DFT results

Q: What does PET-OMAD-S (machine-learned potential) give for Ga4AlSb5 [Imm2]?
A: The E_f is -0.12 eV/atom.

Q: What does r²SCAN give for cubic Ba2ZrRuO6 [Fm-3m]?
A: The E_f is -2.83 eV/atom.

Task: estimate the LDA result for Ga4AlIn3Sb8 [R3m].
Answer: E_f -0.08 eV/atom

Task: estimate the SevenNet-0 (machine-learned potential) result for orthorhombic HgPdO2 [Pmna].
Answer: E_f -0.38 eV/atom

Q: What does PBE+D2 give for trigonal MoSnSi [P3_212] (remark: doubtful: it includes the strain energy of another functional's geometry)?
A: The E_f is -0.04 eV/atom.

Q: What does SevenNet-l3i5 (machine-learned potential) give for orthorhombic ordered ZnS0.25Te0.75 [Pmm2]?
A: The E_f is -0.53 eV/atom.

Q: What does rev-vdW-DF2 give for WVMo2S8 [P-6m2]?
A: The E_f is -1.02 eV/atom.

Task: estimate the PET-OMat-S (machine-learned potential) result for Ba2AgAuP2 [P-6m2].
Answer: E_f -0.81 eV/atom

Task: estimate the PBEsol result for AuMnSb [P4/nmm].
Answer: E_f 0.13 eV/atom

Task: estimate the r²SCAN result for tetragonal ordered PbS0.5Se0.5 [P4/nmm] (remark: doubtful: it includes the strain energy of another functional's geometry).
Answer: E_f -0.67 eV/atom

Q: What does SevenNet-l3i5 (machine-learned potential) give for NbMoSe4 [P-6m2] (remark: doubtful: it includes the strain energy of another functional's geometry)?
A: The E_f is -0.72 eV/atom.

Task: estimate the r²SCAN result for CsCl-type RuSc.
Answer: E_f -0.57 eV/atom
When it is measured, the formation enthalpy is -89 kJ/mol, or -0.4612 eV/atom (powder, direct synthesis calorimetry).